- AlAsGa₂Se₃ (space group Cm, No. 8): TASK (remark: doubtful) direction-averaged hole mass m_h (harmonic mean) 0.814 m₀
- Ir₂Si₃ (space group P-3m1, No. 164), in the Co₂Si₃ lattice: LDA calculated VBM–CBM gap 0.00 eV
- Lu₂Mg (space group P6₃/mmc, No. 194): r²SCAN+SOC calculated VBM–CBM gap 0.00 eV
- beta-Sn (space group I41/amd): PBEsol cell volume per atom 26.9 Å³/atom; vs observed: volume 27.05 Å³/atom (diffraction)
- Ca₂Pd₃Si (space group R-3m, No. 166): SCAN calculated VBM–CBM gap 0.00 eV
- As₂In₅P₃ (space group Cm, No. 8), pressurized to 2 GPa: GFN1-xTB (tight binding) cell volume per atom 26.3 Å³/atom
- S₂SeTeZn₄ (space group P-4m2, No. 115): PBEsol lowest q = 0 optical phonon frequency ν_opt (minus sign if imaginary) 51.67 cm-1
- GePbS₆Se₂Zr₂ (space group Cm, No. 8): HSE06+D3(BJ) calculated lowest direct bandgap 1.309 eV
- rhombohedral aluminium carbide (space group R-3m, No. 166), ε_biax = +1.5% in the (11-20) plane: SCAN+rVV10 cell volume per atom 11.6 Å³/atom; vs observed: unstrained Al4C3 (R-3m): volume 11.42 Å³/atom (diffraction)
- BaCuLaS₄ (space group I4mm, No. 107): MACE-MPA-0 (machine-learned potential) cell volume per atom 22.8 Å³/atom
- B2NP (space group Pmc21), +3.6% biaxial strain in the (001) plane, other dimensions held: HSE06 calculated lowest direct bandgap 1.848 eV
- CaLi₂O₄Ti (space group I-42m, No. 121): rigid-ion Morse (force field) (remark: without LO-TO splitting) highest phonon wavenumber at q = 0 (without LO–TO splitting) 729 cm-1